DFT results

rhombohedral Ca₂BiBr in No. 166, -1% uniaxial strain parallel to [0001] / LDA / theoretical electronic band gap: 0.53 eV
orthorhombic Mg₃La₃Sc₃CdIn₂ in No. 44 / HSE06 / theoretical electronic band gap: 0.00 eV
kotulskite (palladium monotelluride), -2.25% uniaxial strain parallel to [0001] / r2SCAN / theoretical electronic band gap: 0.00 eV; vs lab value: unstrained PdTe (P63/mmc): band gap = 0 eV (a metal, no gap)
monoclinic Cs₂LaBiTe₄ in No. 10 / TPSSh / theoretical electronic band gap: 2.05 eV
cubic HfNiCuIn in No. 216 / HISS / theoretical electronic band gap: 0.00 eV
orthorhombic TiGaSi in No. 63, +1.6% uniaxial strain parallel to [010] / r2SCAN / theoretical electronic band gap: 0.00 eV
Ca2ScTaO6 in Fm-3m / TASK / theoretical electronic band gap: 4.40 eV
rhombohedral Ba₄As₂HBr in No. 166 / WC / theoretical electronic band gap: 1.19 eV
trigonal CoAs₂O₆ in No. 162 / r2SCAN (remark: not the ground state) / theoretical electronic band gap: 1.74 eV
trigonal TiPdTe₄ in No. 164, in the unit cell of PtPdTe₄ / HSE06 / theoretical electronic band gap: 0.00 eV
Cu2InGaTe4 in I-4 / LDA (remark: doubtful: the gap is so narrow that the bands may be crossed or inverted) / theoretical electronic band gap: 0.04 eV; vs lab value: Cu2InGaTe4 (alloy, I-42d): band gap = 1.27 eV (film, optical absorption)
CuInTe2 in I-42d, +5.4% shear strain between [110] and [001] / revTPSS (remark: doubtful: the gap is so narrow that the bands may be crossed or inverted) / theoretical electronic band gap: 0.12 eV; vs lab value: unstrained CuInTe2 (chalcopyrite, I-42d): band gap = 0.95 eV (298 K)
cubic TiHfZn₄ in No. 216, in the unit cell of TiNbZn₄ / HSE12 / theoretical electronic band gap: 0.00 eV
cubic SrLi₃ in No. 221 / LDA / theoretical electronic band gap: 0.00 eV
triclinic CdHg₅S₂Se₄ in No. 1, +0.5% biaxial strain parallel to (001) / HSE06 / theoretical electronic band gap: 0.24 eV
rhombohedral LiCrSe₂ in No. 160 / HSE06 / theoretical electronic band gap: 1.37 eV